First-principles data

IrSb2C3O3F13 (space group P-1); r2SCAN+rVV10; bulk elastic modulus: 12 GPa
dolomite (CaMg(CO<sub>3</sub>)<sub>2</sub>); r²SCAN; crystallographic density D<sub>x</sub>: 2.88 g/cm^3; energy relative to competing phases: -6 meV per atom; E<sub>coh</sub>: 5.93 eV per atom; vs experimental value: density = 2.85 g/cm³ (dolomite, 298 K)
PdAl (space group P2<sub>1</sub>3), (201) surface; r²SCAN; E<sub>surf</sub>: 1.7 J/m²
WRu<sub>3</sub> (space group P6<sub>3</sub>/mmc), isolated Cu impurity; r²SCAN; Cu solution energy E<sub>sol</sub>: 0.33 eV; solution enthalpy ΔH<sub>sol</sub> of Cu at the solid solubility limit: 0.33 eV; Cu-induced volume change per dopant atom: -1.6 Å³; change in heat of solution ΔH<sub>sol</sub> on going from the elemental reference to saturation: 0.00 eV
Cu<sub>2</sub>InAlSe<sub>2</sub>S<sub>2</sub> (space group P1), (100) surface; r²SCAN; E<sub>surf</sub>: 0.5 J/m²
Pt<sub>2</sub>HfSi (space group Pnma); r²SCAN; crystallographic density D<sub>x</sub>: 15.49 g/cm^3; energy relative to competing phases: 26 meV per atom; E<sub>coh</sub>: 6.68 eV per atom; electronic DOS g(E<sub>F</sub>): 0.28 per eV per atom
AgSn<sub>2</sub>As<sub>3</sub> (space group Cc), (13-1) surface; RPBE; E<sub>surf</sub>: 0.4 J/m²
CuZn2AlSe4 (space group I-42m), interstitial C; r2SCAN, against HSE06's band edges; donor ionization energy: 1.30 eV; defect acceptor level above the valence band edge: 1.62 eV; min(E<sub>T</sub> − E<sub>V</sub>, E<sub>C</sub> − E<sub>T</sub>) for the deepest defect level: 0.94 eV
VFeCo4Ga2 (space group R-3m), (11-20) surface; r²SCAN; DFT-r2SCAN OH adsorption energy: -1.45 eV; E<sub>ad</sub> of Cl using r²SCAN: -2.17 eV; r2SCAN adsorption energy of Cl relative to that of OH: -0.724 eV
Y6Te5Se (space group C2/m), (10-1) surface; r²SCAN; r2SCAN molecular adsorption energy of H<sub>2</sub>: -0.17 eV
Ti<sub>2</sub>Cu<sub>3</sub> (space group P4/nmm), (110) surface; r²SCAN; E<sub>ad</sub> of H using r²SCAN: -0.767 eV
Lu2ZrO5 (space group P-1), no spin; r²SCAN; cell volume per atom: 13 Å3/atom
La<sub>2</sub>Pt<sub>3</sub>Si (space group Pmc2<sub>1</sub>); r²SCAN; formation energy per atom: -1.2 eV per atom
ScAgAl<sub>5</sub> (space group P4/mmm), (111) surface; r²SCAN; E<sub>surf</sub>: 1.1 J/m²
6H-SrIrO<sub>3</sub> (space group C2/c), neutral oxygen vacancy; PBEsol; change in net magnetic moment per vacancy: 0.00 μB
BaCuTe2 (space group P4/nmm); HSE06; calculated electronic band gap: 0.0 eV
Sr<sub>24</sub>AlIr<sub>7</sub>O<sub>48</sub> (space group P1); r²SCAN; cell volume per atom: 14 Å3/atom
wurtzite HgTe; HSE06+D3; cell volume per atom: 33 Å3/atom; vs experimental value: HgTe (F-43m): volume = 33.70 Å³/atom (diffraction)
YB12 (space group Fm-3m); r2SCAN+rVV10; formation energy per atom: -0.3 eV per atom
SrPd<sub>3</sub>B (space group Pm-3m); r²SCAN; calculated electronic band gap: 0.0 eV
K<sub>2</sub>Ti<sub>4</sub>O<sub>9</sub> (space group C2/m); r²SCAN; energy of the self-trapped hole level above the valence band maximum: 2.21 eV; stabilisation energy of the self-trapped hole relative to the delocalised hole: 0.907 eV
Nb5Ga2Sb (space group I4/mcm), (213) surface; the study of adsorption in HSE06+D4 (starting from r2SCAN's structures); O adsorption energy (HSE06+D4): -3.08 eV
TiMoS<sub>3</sub> (space group P2<sub>1</sub>/m), (10-1) surface; RPBE (remark: on (10−1), next to Mo and S); E<sub>ads</sub>(dissociated H<sub>2</sub>, adjacent fragments, RPBE): 0.59 eV
Ti<sub>9</sub>C<sub>2</sub>N<sub>4</sub> (space group P-3c1); r²SCAN; average vacancy-set energy: 2.37 eV